Task: estimate the RPBE result for Co4PtSi10 in C2/m (remark: doubtful: it includes the strain energy of another functional's geometry).
Answer: formation energy per atom -0.42 eV per atom

Task: estimate the PET-OMat-S (machine-learned potential) result for Ti2TaNbB8 in Pmmm.
Answer: lowest zone-centre optic mode frequency (negative when imaginary) 171.3 cm^-1

Task: estimate the PBE result for MgZnAl4O8 in F-43m (-2% uniaxial strain along [001]).
Answer: strain energy Es 2.053 meV atom⁻¹ and uniaxial normal stress (compression negative) -3.192 GPa

Q: What does SevenNet-0 (machine-learned potential) give for lutetium orthotantalate in Pmn21?
A: The atomic volume is 21.4 Å³ per atom.
Experiment gives LuTaO4 (P2/c) a volume of 11.92 Å³/atom (diffraction).

Q: What does MACE-MPA-0 (machine-learned potential) give for Sr3AlNbO7 in I4mm?
A: The B0 is 108 GPa.

Task: estimate the PBE+D3(BJ) result for NaSb2NbO6 in P4mm.
Answer: atomic volume 14.4 Å³ per atom

Task: estimate the PET-OMAD-S (machine-learned potential) result for Ge3Si5 in P3m1.
Answer: formation energy per atom 0.01 eV per atom

Q: What does PET-OMAD-S (machine-learned potential) give for HfTiWN3 in P3m1?
A: The B0 is 290 GPa.